First-principles data

CaZn2N2 (space group P-3m1) by HSE06+D3 → calculated Eg 2.08 eV [expt.: band gap = 1.8 eV (trigonal P-3m1, powder, 300 K, diffuse reflectance)]
HgCdSBr (space group Cmmm, No. 65) by HSE06, corrected for spin-orbit coupling → calculated Eg 0.00 eV [expt.: HgCdSBr (orthorhombic): band gap = 2.41 eV]
columbite manganese niobate by r2SCANh → calculated Eg 3.23 eV
γ-copper(I) bromide (space group F-43m, No. 216) by MS2 → calculated Eg 0.64 eV [expt.: band gap = 3.0 eV]